Simulation summary

r²SCAN predicts that TlBiTe [No. 62] has a theoretical electronic band gap of 0.00 eV.
mBEEF predicts that chromium hexafluoride (CrF6) [No. 148] (pressurized to 2 GPa) has a theoretical electronic band gap of 1.90 eV.
HSE gives CoSn4 [P4/nbm] (+1% biaxial strain in the (001) plane) a theoretical electronic band gap of 0.00 eV.
LDA+SOC predicts that GeSi7 [No. 166] ((0001) in-plane biaxial strain of +2.4%) has a theoretical electronic band gap of 0.00 eV.
r²SCANh gives CdMg4SeTe4 [No. 44] a theoretical electronic band gap of 2.86 eV.
HSE gives Ga2AlB2P5 [No. 160] (R3m ordering, 29% unlike pairs) a theoretical electronic band gap of 1.48 eV.
HSE gives ScAl6GaN8 [No. 156] a theoretical electronic band gap of 4.00 eV.
HSE predicts that CrPt2In [P4/mmm] (-2.4% biaxial strain in the (001) plane) has a theoretical electronic band gap of 0.00 eV.
PBEsol+DMFT gives Ca2Cr2O5 [P4/mmm] (on the lattice of Ca2Ti2O5) a theoretical electronic band gap of 0.73 eV.
HSE06+D3 gives HfTiSnS6 [No. 148] ([11-20] axis strained uniaxially by +2.25%) a theoretical electronic band gap of 1.01 eV.
HISS predicts that Al8P5As3 [Amm2] (Amm2 order with 38% unlike pairs) has a theoretical electronic band gap of 2.41 eV.
r²SCAN predicts that BaAg2SnSe4 [No. 121] (remark: doubtful: the gap is so narrow that the bands may be crossed or inverted) has a theoretical electronic band gap of 0.12 eV. Experiment gives BaAg2SnSe4 (I222) a band gap of 1.42 eV (298 K, diffuse reflectance).